First-principles data

## Ca2MgPd2 (Immm), (112) surface
PET-MAD, on structures that it relaxed and DFT didn't results
remark: on (112), next to Ca, Mg and Pd
co-adsorption energy of neighbouring H₂ fragments from a machine-learning interatomic potential at its own optimised geometries: -0.55 eV

## BaSnSi3O9 (P-6c2)
HSE06 results
calculated smallest direct band-gap energy Eg,dir: 6.02 eV
calculated band-gap energy (incl. SOC): 5.80 eV
ρ: 4.12 g/cm³
formation energy with respect to competing phases: -28 meV atom⁻¹

## Pt₂Te₃ (No. 166)
r2SCAN+D4 results
modulus of rigidity (G): 35 GPa
Young's modulus: 89 GPa

## BeRh₂V (No. 225), (311) slab
r²SCAN results
surface energy σ: 2.37 J/m2

## Al₃ZnHf₂ (No. 194)
r²SCAN results
compression modulus: 127 GPa

## ordered Mg₀.₅Cd₀.₅Te (No. 160)
the study of doping limits (r2SCAN+rVV10, against HSE06's band edges) results
EC − EF at the n-type doping limit: -0.03 eV
EF − EV at the p-type doping limit: 0.07 eV

## MoTiGe (No. 62), (001) slab
r²SCAN results
surface energy σ: 2.25 J/m2

## Cr2UO6 (P-31m)
r2SCAN+rVV10 results
average volume per atom: 11.0 Å^3/atom
measured: volume 11.07 Å³/atom (diffraction)

## Sr23ZnNi24O72 (Cm)
r2SCAN+U results
average volume per atom: 12.1 Å^3/atom

## Pt₂La₆N (No. 14)
HSE06 results
calculated band gap: 0.00 eV

## Ti₂BaO₅ (No. 64)
r²SCAN results
net magnetic moment μ: 0.00 μB per atom

## GdSeI (Pmmn)
r²SCAN results
formation enthalpy: -1.93 eV/atom

## ordered Hg₀.₂Zn₀.₈S (No. 82)
r2SCAN+rVV10 results
formation enthalpy: -0.81 eV/atom

## Cd₁₂Ba₂Li₅ (No. 166)
r2SCAN+rVV10 results
compression modulus: 39 GPa

## ScO (Fm-3m)
r2SCAN+rVV10 results
average volume per atom: 10.9 Å^3/atom

## Sc₃SbTe₃ (No. 214)
r²SCAN results
compression modulus: 46 GPa

## CoP₂ (No. 14)
r2SCAN+rVV10 results
ρ: 5.21 g/cm³
formation energy with respect to competing phases: -15 meV atom⁻¹
cohesive energy: 4.57 eV/atom
measured: density 5.08 g/cm³ (monoclinic, 300 K)

## post-perovskite IrCaO₃, (130) slab
RPBE results
remark: on (130), next to Ir and O
activation barrier Ea for dissociating gaseous H₂ on the surface, calculated with the RPBE functional: 0.15 eV
DFT-RPBE H₂ dissociation barrier relative to the adsorbed molecule: 0.48 eV
RPBE energy of the H₂ dissociation transition state relative to the gas-phase molecule and clean surface: 0.15 eV
RPBE dissociative adsorption energy of H₂ (adjacent fragments): -1.06 eV

## MgGeAs2 (I-42d), gap: HSE06, wavelength: 589, thickness: 500
an independent-particle absorption spectrum (r2SCAN, shifted to HSE06's gap) results
calculated blueshift of the optical absorption onset from the electronic band gap: 0.21 eV
refractive index at a wavelength of 589 nm: 3.91
Δn at 589 nm: 0.184

## scheelite WSrO₄
r²SCAN results
compression modulus: 74 GPa
measured: bulk modulus 64 GPa

## Ag₂Pd₅Mg (No. 139), (112) slab
r²SCAN results
surface energy σ: 1.43 J/m2

## PtIr (No. 166)
r2SCAN+D4 results
formation enthalpy: 0.03 eV/atom

## Al₃Ho₂ (No. 43)
r²SCAN results
compression modulus: 77 GPa

## InCaIO₆ (No. 163)
the study of doping limits (r2SCAN, against HSE06's band edges) results
EF − EV at the p-type doping limit: 1.24 eV